Computed values

With DFT-r2SCAN, we obtain for W substituting for Ni (site 1 of 2) in BaNi4O8 (R-3m) (25% W) (remark: doubtful: the average over energy may be far from the value at the Fermi level itself, and can even change the other way) a density of states within about 0.4 eV of the Fermi level of 0.234 states/eV per atom and a spin polarisation near the Fermi level of 97.43 %.
With DFT (LDA), we obtain for a neutral Rh vacancy in IrRhNiAl3 (P3m1) (36-atom cell, from the pure elements) (remark: doubtful: it includes the strain energy of another functional's geometry) a formation energy of 1.6 eV.
Calculations on the (110) surface of TaRu2In (P4/mmm) (4.5 Å film) with DFT-r2SCAN yield a mean distance to the nearest neighbour of 2.585 Å, a distance between the film's outermost nuclei of 2.760 Å and a shortest distance between two atoms of 2.496 Å.
With DFT-HSE06, we obtain for the (100) LaRuFeP2 surface (I-4m2) (film thickness 3.9 Å) a spin polarisation near the Fermi level of -11.73 % and a largest spin moment on one atom of 2.536 μB.
With MACE-MPA-0 (machine-learned potential), we obtain for Mg2GeO4 (Cmc21) a volume of 10 Å³/atom. Experiment gives Mg2GeO4 (Fd-3m) a volume of 10.01 Å³/atom (diffraction).
With DFT-r2SCAN, we obtain for ZrCuGa (P-6m2) a calculated band gap of 0.0 eV.
With DFT-PBEsol, we obtain for ordered Rb0.5Na0.5CdBi (P4mm) an elastic constant C44 of 4.52 GPa, a Poisson's ratio (Hill average) of 0.315, a longitudinal speed of sound in a polycrystal of 2.058 km/s, a transverse speed of sound in a polycrystal of 1.069 km/s and an elastic Debye temperature of 110.9 K.
With DFT (LDA), we obtain for the (11-20) Ni3InBi surface (P-6m2) (film thickness 6.4 Å) (remark: doubtful: it includes the strain energy of another functional's geometry) a surface energy of 1.1 J/m2.
Calculations on a slab cut parallel to the (110) plane of MnPd4Cu4 (roughly 11 angstroms thick, using the ordered phase's crystallographic axes, outermost copper atoms replaced by gold) with DFT-r2SCAN yield a net magnetic moment of 0.5 μB/atom.
With DFT-PBEsol, we obtain for W_Ta in ordered KTa0.75Nb0.25O3 (Im-3m) (1 in every 6 substituted) (remark: doubtful) a net spin moment of the cell of 0.326 μB and a largest spin moment on one atom of 0.048 μB.
Calculations on La2FeCoO6 (R-3) with HSEsol yield a largest spin moment on one atom of 4.118 μB.
Calculations on Cu substituting for Ni (next to 4 Al and 8 Ni) in ZrNi6Al (P4/mmm) (1 in 24) with PET-OMat-S (machine-learned potential) yield a substitution energy of 0.2 eV.
Calculations on the (100) YRh3P surface (I4mm) (film thickness 3.9 Å) with DFT-HSE06 (remark: doubtful: it includes the strain energy of another functional's geometry) yield a surface energy of 1.7 J/m2.
Calculations on the (110) Sc2AgGa surface (P4/mmm) (film thickness 11.7 Å) with PET-OMAD-S (machine-learned potential) yield a surface energy of 1.2 J/m2.
Calculations on Nb_Sb (6-fold site) in YSb4Te7 (P-3m1) (1 in every 12 substituted) with vdW-DF3-opt2 yield a density of states within about 0.4 eV of the Fermi level of 0.582 states/eV per atom.
With DFT-HSE06, we obtain for the (001) Ta3Au2 surface (I4/mmm) (film thickness 7.6 Å) a density of states within about 0.2 eV of the Fermi level of 0.850 states/eV per atom.
With vdW-DF3-opt1, we obtain for the (10-10) Zr2VCo3 surface (P63/mmc) (film thickness 13.0 Å) a density of states within about 0.2 eV of the Fermi level of 1.241 states/eV per atom.
Calculations on Ta substituting for Pu in SrPuO4 (R-3m) (14.3% Ta) with DFT-PBEsol (remark: doubtful) yield a density of states within about 0.4 eV of the Fermi level of 0.490 states/eV per atom and a spin polarisation near the Fermi level of 99.65 %.
With DFT-HSE06, we obtain for the (10-11) surface of Li2CaAg2As2 (R-3m) (3.7 Å film) (remark: doubtful: it includes the strain energy of another functional's geometry) a surface energy of 0.9 J/m2.
With SevenNet-l3i5 (machine-learned potential), we obtain for Cs2OsCl5Br (I4mm) (remark: without LO-TO splitting) a highest zone-center phonon frequency of 299 cm-1.
Calculations on Hg substituting for Au in AuIn2 (Fm-3m) (1 in 8) with DFT-HSE06 (remark: doubtful: it includes the strain energy of another functional's geometry) yield a substitution energy of 0.8 eV.
With BEEF-vdW, we obtain for the (101) surface of Zr2Nb2Pd (I4/mmm) (13.1 Å film) a density of states within about 0.2 eV of the Fermi level of 1.043 states/eV per atom.
Calculations on the (110) Hf4CoAg surface (P4/mmm) (film thickness 8.9 Å) with DFT (LDA) yield a net magnetic moment of 0.0 μB/atom.
With vdW-DF-C09, we obtain for In_Ga (site 3 of 4) in ordered GaP0.125As0.875 (P2) (1 in every 16 substituted) (remark: doubtful: it includes the strain energy of another functional's geometry) a substitution energy of 0.4 eV.
With DFT-HSE06, we obtain for P_S (site 1 of 2) in ordered GeS0.25Se0.75 (Pm) (1 in every 4 substituted) (remark: doubtful: it includes the strain energy of another functional's geometry) a substitution energy of 1.6 eV.
With DFT-r2SCAN, we obtain for Si_C (next to 5 Hf and 1 Mo) in Hf3MoC4 (P-1) (1 in every 16 substituted) (remark: doubtful) a substitution energy of 3.5 eV.
Calculations on the (100) Na2CdSnS4 surface (I-4) (film thickness 12.9 Å) with DFT-r2SCAN yield an ionization energy of 6.2 eV.
With r²SCAN+rVV10, we obtain for ScNiAl2 (Cmcm) a volume of 16 Å³/atom.
Calculations on Y substituting for Ti in cubic SrTiO3 (Pm-3m) (1 in 8) with r²SCAN+rVV10 (remark: doubtful) yield a net spin moment of the cell of 0.333 μB and a largest spin moment on one atom of 0.032 μB.
With DFT-HSE06, we obtain for the (100) RuIr4 surface (I4/m) (film thickness 9.0 Å) (remark: doubtful: it includes the strain energy of another functional's geometry) a surface energy of 3.8 J/m2.
With rev-vdW-DF2, we obtain for Ga_B in Nb3B2 (P4/mbm) (1 in every 12 substituted) a density of states within about 0.4 eV of the Fermi level of 0.336 states/eV per atom.
Calculations on Ba2OsH6 (Fm-3m) with DFT-PBEsol yield a volume of 14 Å³/atom.